Simulation summary

Compound	Space group	System	Theory	Calculated band gap [eV]	expt.
cubic O4SiSn	F-43m	lattice fixed to that of TiSiO4	HSE06	5.52	-
wurtzite GaN	P63mc	pressure: 4 GPa	PBE	2.09	GaN (wurtzite, P63mc) at ambient pressure: band gap = 3.42 eV
orthorhombic AuCuSn2 intermetallic	Pnnm	[010] axis strained by +2%, remaining dimensions unchanged	r2SCAN	0.00	-
trigonal S	P3121	-	PBEsol	2.37	S (Fddd): band gap = 2.65 eV (direct)
AlN	Fm-3m	+1% uniaxial strain along [111]	B3LYP	6.21	unstrained AlN (wurtzite, P63mc): band gap = 6.2 eV (298 K)
orthorhombic As3Ga4P	Pmm2	-	HSE06	1.36	As3Ga4P (alloy, F-43m): band gap = 1.72 eV (film, photoluminescence)
monoclinic HgZnS2 (mercury zinc sulfide)	Cm	biaxially strained by +0.75% in the (010) plane	PBE0@PBE	2.06	-
Fe3CoB4	Imm2	-	PBE	0.00	-
trigonal Al2NP	P3m1	+2% equibiaxial strain in (0001), other strain components zero	B3LYP	1.00	-
monoclinic HfO2	P21/c	-	GW (G0W0@PBE)	5.65	band gap = 5.9 eV
1T-SSeSn	-	-	GW (G0W0@PBE)	1.29	SSeSn (alloy, P-3m1): band gap = 1.59 eV (nanostructure, diffuse reflectance)
rhombohedral BeHg4SeTe4	R3m	-	PBEsol0	0.63	-
orthorhombic CdS2Se2Zn3	Cmm2	biaxially strained by +2.4% in the (100) plane	HSE06	1.98	-
rhombohedral MgZn3Se4 (magnesium zinc selenide)	R3m	-	LDA	1.32	-
AlTaO4	P-1	P-1 order with 53% unlike pairs	PBEsol	3.54	-
monoclinic Mg2Zn3CdO6 (magnesium zinc cadmium oxide)	Cm	+3% [010] uniaxial strain	vdW-DF-cx	1.34	-